First-principles data

With optB88-vdW, we obtain for the barium zirconium titanium oxide Ba$_2$ZrTiO$_6$ in P4/mmm (shear strain of +1.2% between the [100] and [001] directions) (remark: doubtful) an electron band mass of 0.71 mₑ. With r²SCAN, we obtain for MoMg$_2$C$_2$F in P$\bar{6}$m2 an electronic density of states near the Fermi level (within about 0.2 eV) of 0.533 states/eV per atom. With optB88-vdW, we obtain for the zirconium titanium silicide ZrTiSi$_2$ in Pmn2$_1$ ((010) plane strained biaxially by +1%) an electronic density of states near the Fermi level (within about 0.2 eV) of 0.306 states/eV per atom. With PBE+D3(BJ), we obtain for the magnesium zinc telluride MgZn$_3$Te$_4$ in I$\bar{4}$2m (+1.6% uniaxial strain parallel to [110]) a calculated band-gap energy of 1.46 eV. Experiment gives unstrained MgZn3Te4 (alloy, F-43m) a band gap of 2.4 eV (UV-vis-NIR transmittance).